Simulation summary

Crystal  Space group  System  Theory  Remark  Result  experiment
FeB-type MnB  Pnma  -  r2SCANh  -  magnetization M 1.1 μB per atom  saturation moment per atom 0.96 μB
SnZr₂C MAX phase  -  -  vdW-DF2  -  B0 110 GPa  -
rock-salt TiC  Fm-3m  -  r2SCAN+rVV10  -  mean atomic volume 10 A^3/atom  volume 10.13 Å³/atom (diffraction)
Mn3Ta2O8  I41/a  -  PBE+D3  D3 may have made this false; in its own antiferromagnetic order  magnetization M 0.0 μB per atom  -
chalcopyrite CdSiAs2  I-42d  -  r2SCAN+D4  -  length of lattice vector a 5.897 Å; cell parameter along the c axis 10.889 Å  a = 5.884, c = 10.882 Å (chalcopyrite, 298 K)
IrSi₃  P6₃mc  -  PBE+D3  -  length of lattice vector a 4.733 Å; cell parameter along the c axis 6.269 Å  a = 4.351, c = 6.622 Å (diffraction)
In₂HgTe₄  I4̄2m  r2SCAN+rVV10 optimized structure  r2SCAN0  -  computed smallest valence-to-conduction band separation at the same k-point 2.01 eV  band gap 0.9 eV (defect stannite, single crystal, 300 K, direct, E perpendicular to c, electroreflectance)
rock-salt KBr  Fm-3m  -  GGA-PBEsol  -  B0 15 GPa  bulk modulus 15.4 GPa (298 K, compressibility)
MoBr3  Pmmn  -  vdW-DF2  -  mean atomic volume 32 A^3/atom  volume 28.70 Å³/atom (298 K, diffraction)
KIO₄  I4₁/a  -  HSE06 hybrid DFT  -  computed smallest valence-to-conduction band separation at the same k-point 4.61 eV  -
D023 Al₃Hf  -  -  optB86b-vdW  -  length of lattice vector a 3.985 Å; cell parameter along the c axis 17.129 Å  a = 3.988, c = 17.14 Å (powder X-ray diffraction)
InF₃  R3̄c  -  r2SCANh  -  computed smallest valence-to-conduction band separation at the same k-point 6.25 eV  band gap 8.2 eV